Simulation summary

With MS2, we obtain for Cd1 In1 La1 Y1 (#216) a volume of 28 Å³/atom.
Calculations on Zr5Mo (C2/m) (+2.4% biaxial strain in the (001) plane) with GGA-PBEsol yield a volume of 21 Å³/atom.
Calculations on V2Al (I4/mmm) with GGA-PBEsol yield a volume of 14 Å³/atom.
With PET-MAD-S 1.6+D3(BJ) (machine-learned potential), we obtain for gamma-H₄NI a volume of 13 Å³/atom.
Calculations on Cu2 Se1 Sn1 Te3 Zn1 (#8) with GGA-PBEsol yield a volume of 27 Å³/atom.
Calculations on Co1 Mn1 (#51) (under biaxial strain of +1% in the (001) plane) with MEAM (force field) yield a volume of 12 Å³/atom.
With SCAN, we obtain for Ir1 Nb6 Ni1 (#200) a volume of 17 Å³/atom.
With PET-MAD-S 1.6 (machine-learned potential), we obtain for Ga1 I4 Na1 Rb2 (#10) (at p = 4 GPa) a volume of 35 Å³/atom.
With rev-vdW-DF2, we obtain for Ca1 H4 Na1 Rb1 (#107) a volume of 19 Å³/atom.
Calculations on Hg4 Mg1 Se4 Te1 (#119) (under biaxial strain of +3.6% in the (001) plane) with HISS+SOC yield a volume of 30 Å³/atom.
With OFR2, we obtain for Cs2 F6 Na1 Zn1 (#225) (at p = 4 GPa) a volume of 15 Å³/atom.
Calculations on As3 Ga3 In1 Sb1 (#6) with GGA-PBEsol yield a volume of 25 Å³/atom.
Calculations on MgSc2N (R-3m) with MS2 yield a volume of 18 Å³/atom.
Calculations on HfTeH2 (R3m) with TPSS yield a volume of 14 Å³/atom.
Calculations on Hg2 S3 Se3 Zn4 (#156) (-1% strain applied along the [0001] axis) with r²SCAN yield a volume of 23 Å³/atom.
Calculations on Ga1 La1 Pd2 (#166) with HSE06 yield a volume of 21 Å³/atom.
With r²SCAN, we obtain for NaLiCd2I6 (Cm) a volume of 39 Å³/atom.
Calculations on Si2 Y1 (#191) with SOGGA yield a volume of 18 Å³/atom. Experimentally, Si2 Y1 (P6/mmm) has a volume of 17.53 Å³/atom (diffraction).
Calculations on Al1 Ga1 In2 Se4 (#8) with PET-OMat-S (machine-learned potential) yield a volume of 29 Å³/atom.
Calculations on Bi1 Mg1 Rb1 (#129) with PET-OMat-S (machine-learned potential) yield a volume of 37 Å³/atom.
Calculations on Ag1 La1 Zn2 (#166) with r²SCAN yield a volume of 22 Å³/atom.
Calculations on Ba2 Bi2 Cd1 (#36) with LDA yield a volume of 37 Å³/atom.
With PET-OMat-S (machine-learned potential), we obtain for Ag4 Rh1 (#87) (+2.4% strain applied along the [001] axis) a volume of 17 Å³/atom.
With r²SCAN, we obtain for rock-salt SrO (under biaxial strain of +0.8% in the (001) plane) a volume of 17 Å³/atom. In experiments on unstrained SrO (Fm-3m), the volume is 17.19 Å³/atom (298 K, diffraction).